First-principles data

* RbTlHfF6 in P312, No. 149: HSE06 computed band gap 6.16 eV
* RhAl3 in P63/mmc, on the lattice of CoAl3: HSE06 computed band gap 0.00 eV
* MgCu2HfTe4 in I-42m, No. 121: vdW-DF3-opt2 computed band gap 0.89 eV
* Ca4SnN4 in P-1, No. 2, lattice parameters set to Ca4TiN4 values: r2SCAN50 computed direct band gap 4.758 eV
* TaNbRu3 in Cmcm, No. 63: PET-MAD-S 1.6 (machine-learned potential) lowest zone-centre optic mode frequency (negative when imaginary) 83.46 cm^-1
* Zn2HgAsI3 in Pm, No. 6, (010)-plane biaxial strain: +1.6%: r2SCAN total energy per atom referenced to zero strain 1.899 meV per atom, mean in-plane normal stress in the tension-positive convention 0.526 GPa
* SrPb3O4 in Pm, No. 6: DD-RSH-CAM computed band gap 3.15 eV
* HfTi3C2 in Pm, No. 6: PET-OMat-S (machine-learned potential) E_form -0.66 eV/atom
* CdZn3Se2Te2 in Cm, No. 8, (001) biaxial strain, ε_∥ = +3.6%, ε_⊥ = 0: PBEsol total energy per atom referenced to zero strain 23.51 meV per atom, mean in-plane normal stress in the tension-positive convention 3.650 GPa
* NaIrTe2 in P63/mmc, No. 194, (0001)-plane biaxial strain: +1.5%: GLLB-SC computed direct band gap 1.024 eV
* Sr2Na2AsPO8 in Amm2, No. 38: AM05 (remark: doubtful: it includes the strain energy of another functional's geometry) E_form -2.28 eV/atom
* Ag3Al5 in P4mm, No. 99: PET-OMat-S (machine-learned potential) isotropic shear modulus μ (Hill approximation) 22.31 GPa, Young's modulus (Voigt–Reuss–Hill average) 61.45 GPa, C11 119.2 GPa, C12 63.48 GPa, C13 67.95 GPa, C33 114.1 GPa
* La2Pd2O3N in Fmmm, No. 69, lattice parameters set to La2Ni2O3N values: r2SCAN (remark: without LO-TO splitting) ω_max(Γ) 887 cm^-1
* Cu2SiO4 in I-42d, No. 122, (001)-plane biaxial strain: -0.8%: PET-OMat-S (machine-learned potential) atomic volume 11.5 A^3/atom
* NiAs-type magnesium telluride, [1-100]–[11-20] shear strain: +4.5%: LDA computed direct band gap 2.025 eV; vs observed: unstrained MgTe (F-43m): band gap 3.5 eV (quoted in the Experimental column of Table 1)
* BaRh2Sb in R-3m: r2SCAN+rVV10 DOS near E_F (about ±0.2 eV) 0.403 states/eV per atom, mean Fermi velocity ⟨v_F⟩ 4.362 10⁵ m/s
* TiCu2Al in F-43m: SOGGA11 computed band gap 0.00 eV
* TaNbAu2 in P4/mmm, on the lattice of TaNbPd2: HSE12s computed band gap 0.00 eV
* Ga7PSb6 in I-4m2, No. 119: PET-OMAD-S (machine-learned potential) (remark: without LO-TO splitting) ω_max(Γ) 303 cm^-1
* TaNb3AsBi3 in Pmm2, No. 25: HISS+SOC DOS near E_F (about ±0.2 eV) 0.175 states/eV per atom
* Mg2YNi2 in I4/mmm, No. 139: r2SCAN lowest zone-centre optic mode frequency (negative when imaginary) 107.2 cm^-1
* SrMgSe2 in R-3m, No. 166, (0001)-plane biaxial strain: +1%: r2SCAN atomic volume 25.7 A^3/atom
* ZrNbMoP3 in R3, No. 146: HSE06 lowest zone-centre optic mode frequency (negative when imaginary) 191.7 cm^-1
* NiO in R-3m, -3% uniaxial strain along [1-100], other dimensions held: PBEsol+DMFT max. long-lived d moment (PM state) 1.871 μ_B, largest instantaneous d-electron local moment 1.903 μ_B
* CaWO4 in I41/a, +3.38% shear strain between [110] and [001]: r2SCAN total energy per atom referenced to zero strain 1.574 meV per atom, shear component of the stress tensor 1.144 GPa
* LaRu2Si2B in P4/mmm, No. 123: PBEsol in-plane ρ_0 × λ (⊥ c) 20.88 10⁻¹⁶ Ω m², ρλ along the c-axis 11.57 10⁻¹⁶ Ω m², Poisson's ratio (Hill) 0.236, longitudinal wave velocity of the polycrystalline aggregate 6.693 km s⁻¹, v_t (polycrystal) 3.932 km s⁻¹, Debye temperature (elastic) 522.8 K
* γ-cesium lead iodide, -2.4% strain applied along the [100] axis: CHGNet 0.3.0+D3(BJ) (machine-learned potential) (remark: without LO-TO splitting) ω_max(Γ) 92 cm^-1
* palmierite-type Ba3Nb2O8 in R-3m, No. 166: DD-r2SCANH+SOC computed band gap 7.51 eV
* ZrTiTe4Br4 in C2, No. 5: MACE-MPA-0+D3(BJ) (machine-learned potential) atomic volume 29.0 A^3/atom
* CeSnO4 in P4/mmm, No. 123: PBE0 computed band gap 2.79 eV
* CuInSTe in I212121, No. 24: r2SCAN (remark: without LO-TO splitting) ω_max(Γ) 275 cm^-1
* ZrIrCoAl in F-43m, No. 216: vdW-DF2 lowest zone-centre optic mode frequency (negative when imaginary) 148.8 cm^-1